First-principles data

At the SevenNet-l3i5 (machine-learned potential) level, CrGe2S3 (Immm, No. 71) (-1.2% [001] uniaxial strain) (remark: doubtful: it relaxed to a cell whose proportions differ from the given one's by over 8%) shows a V/N of 18.4 Å³/atom.

According to PBE0@PBE, Ge2STe (Cm, No. 8) (ε_biax = -1.5% in the (100) plane) has a calculated smallest valence-to-conduction band gap at the same k-point of 1.188 eV.

At the DFT-PBE level, KSbSe2 (P2/c, No. 13) (+4.5% [001] uniaxial strain, lateral dimensions fixed) shows an average nearest-neighbour interatomic distance of 2.775 angstrom, a minimum first-shell coordination distance d_min of Sb of 2.610 angstrom and a longest Sb bond length in the first coordination shell of 2.998 angstrom.

According to GFN1-xTB (tight binding), SnSi4C5 (Cm, No. 8) (remark: without LO-TO splitting) has a top zone-centre optical mode of 833 cm^-1.

In the lab, Ge (Fd-3m) shows a highest zone-centre phonon of 301 cm⁻¹ (Raman spectroscopy). According to DFT-r2SCAN, diamond-cubic Ge (Fd-3m) (remark: without LO-TO splitting) has a top zone-centre optical mode of 300 cm^-1.

According to PBE+D3, RbAgBrI (R3m, No. 160) (remark: doubtful: it includes the strain energy of another functional's geometry) has a formation energy from the elements of -1.10 eV atom⁻¹.

At the SevenNet-l3i5 (machine-learned potential) level, Ba2ScTaO6 (P4/mmm) shows a V/N of 14.5 Å³/atom.

According to WC, PbGeI4 (C2/m, No. 12) has a direction-averaged hole mass mh (harmonic mean) of 0.780 mₑ.

In experiments on Ni3Mn (Pm-3m), the saturation moment per atom is 1.02 μB (atomically ordered). According to LAK, Cu3Au-type Ni3Mn has a magnetic moment of 1.39 μ_B/atom.

At the DFT (LDA) level, Na4MnN2S (P4/mmm, No. 123) shows a density of states within about 0.2 eV of the Fermi energy of 0.227 states/eV per atom.

At the MACE-MPA-0 (machine-learned potential) level, TaV2N3 (P-6m2) shows a V/N of 9.5 Å³/atom.

According to DFT (LDA), Pd6GeSi2 (P-62m, No. 189) has a density of states within about 0.2 eV of the Fermi energy of 0.221 states/eV per atom.

According to DFT-PBEsol, PbB2CGe (Ima2, No. 46) (9 GPa) has a V/N of 14.1 Å³/atom.

According to revTPSS, body-centered cubic gold (remark: doubtful) has a density of states within about 0.2 eV of the Fermi energy of 0.278 states/eV per atom.

At the r²SCAN+D4 level, a sheet of indium monosulfide (uniaxially strained in-plane by +1.6%, normal to a shortest lattice vector, remaining dimensions unchanged) shows an effective mass of electrons of 0.25 mₑ.

At the GW (G0W0@LDA) level, Ga2CS (P3m1) shows a calculated band-gap energy of 1.69 eV.

According to PET-OMat-S (machine-learned potential), HgBa2Ca2Fe3O8 (P4/mmm, No. 123) has a V/N of 16.2 Å³/atom.

Experiment gives unstrained CoFe (Pm-3m) a volume of 11.66 Å³/atom (diffraction). According to DFT-PBE, CoFe (P-6m2, No. 187) (ε_biax = -1% in the (0001) plane) has a V/N of 11.2 Å³/atom.

According to MACE-MPA-0 (machine-learned potential), SrPbF4 (R-3m, No. 166) (ε_biax = -2% in the (0001) plane) has a V/N of 17.2 Å³/atom.

In the lab, ZnTe (P63mc) shows a band gap of 2.3 eV (nanostructure, micro-photoluminescence of single nanowires at room temperature). At the DFT-PBEsol level, wurtzite zinc telluride (P63mc, No. 186) shows a calculated smallest valence-to-conduction band gap at the same k-point of 1.299 eV.

According to DFT-PBE, WMoN2 (Pmm2, No. 25) (ε_biax = +1.5% in the (010) plane) has a lattice parameter a of 2.914 angstrom, a lattice parameter b of 2.854 angstrom, a cell parameter along the c axis of 5.055 angstrom, a theoretical density of 12.16 g/cm3, an average nearest-neighbour interatomic distance of 2.187 angstrom and a minimum first-shell coordination distance d_min of N of 2.169 angstrom.

At the RPBE level, Cd2BiCl (R3m, No. 160) shows a density of states within about 0.2 eV of the Fermi energy of 0.185 states/eV per atom and a mean carrier speed at the Fermi energy of 2.977 10⁵ m/s.

At the MACE-MPA-0 (machine-learned potential) level, ZrGeSi2O8 (P3m1) (remark: without LO-TO splitting) shows a top zone-centre optical mode of 1128 cm^-1.

According to DFT-r2SCAN, NaTaSO2 (P4/mmm, No. 123) has an effective mass of electrons of 0.31 mₑ.